Calculated properties

face-centered cubic Re by r2SCAN+rVV10 => density of states within about 0.2 eV of the Fermi level 0.791 states/eV per atom, mean Fermi velocity 7.647 10⁵ m/s
chalcopyrite CuGaS2 [I-42d], started as Cc by PW91 => calculated band gap 0.63 eV; vs expt.: band gap 2.43 eV (chalcopyrite, direct)
V2O5 [I4/mmm] by SevenNet-0 (machine-learned potential) => volume 16.0 Å³/atom; vs expt.: V2O5 (Pmmn): volume 12.65 Å³/atom (diffraction)
MgZn₃S₂Se₂ [P3m1, No. 156] by DFT-PBEsol => formation energy -0.88 eV/atom
Au₄C₃ [R-3m, No. 166] by DFT-PBE => density of states within about 0.2 eV of the Fermi level 0.472 states/eV per atom
H₄NF [P6₃mc, No. 186], (0001) biaxial strain, ε_∥ = +1%, ε_⊥ = 0 by DFT (LDA) => mean distance to the nearest neighbour 1.150 Å, shortest distance from H to its first shell of neighbours 1.060 Å, longest distance from H to its first shell of neighbours 1.061 Å
Al3PAsSb [P3m1] by PET-OMat-S (machine-learned potential) => elastic constant C44 31.00 GPa, Poisson's ratio (Hill average) 0.266, Vickers hardness (empirical estimate) 5.196 GPa, longitudinal speed of sound in a polycrystal 5.585 km/s, transverse speed of sound in a polycrystal 3.153 km/s, elastic Debye temperature 358.7 K
Hf3TaC4 [R-3m] by DFT-PBE => density 13.04 g/cm³, mean distance to the nearest neighbour 2.287 Å, lattice constant a 3.251 Å, lattice constant c 31.91 Å, mean distance from the Hf site to its 6 nearest neighbours 2.314 Å
PtTe2 [P-3m1] by rev-vdW-DF2 (remark: without LO-TO splitting) => highest zone-center phonon frequency 165 cm-1
W₂Se₃Te, freestanding sheet by DFT-PBE => calculated band gap 1.41 eV
BeCdSeS [Pmm2, No. 25] by DFT-PBEsol => formation energy -0.70 eV/atom
YGa₅N₆ [P3m1, No. 156] by PET-MAD-S 1.6 (machine-learned potential) (remark: without LO-TO splitting) => highest zone-center phonon frequency 767 cm-1
Cu₂InAlO₄ [R-3m, No. 166] by DFT-PBE => mean electron effective mass 0.53 m_e
TiSiCSn [R3m, No. 160] by r2SCAN+rVV10 (remark: doubtful: it includes the strain energy of another functional's geometry) => formation energy 0.28 eV/atom
AgPtCu₂Al₈ [C222, No. 21] by MACE-MPA-0 (machine-learned potential) => bulk modulus 114 GPa
Mn₅FeSn₂ [Amm2, No. 38], at p = 15 GPa by DFT-PBE => largest spin moment on one atom 1.589 μB